First-principles data

Q: What does GFN1-xTB (tight binding) give for wurtzite gallium mononitride [P63mc]?
A: The V/N is 13.0 A^3/atom.
As measured, GaN (P63mc) has a volume of 11.52 Å³/atom (diffraction).

Task: estimate the PET-OMAD-S (machine-learned potential) result for Sc2NiPdSb2 [P-4m2].
Answer: V/N 19.6 A^3/atom

Q: What does DFT (PBE) give for B2 RuTi?
A: The V/N is 14.7 A^3/atom.
As measured, it has a volume of 14.42 Å³/atom (diffraction).

Q: What does r2SCAN meta-GGA give for LaNi2Si2 [I4/mmm]?
A: The V/N is 16.2 A^3/atom.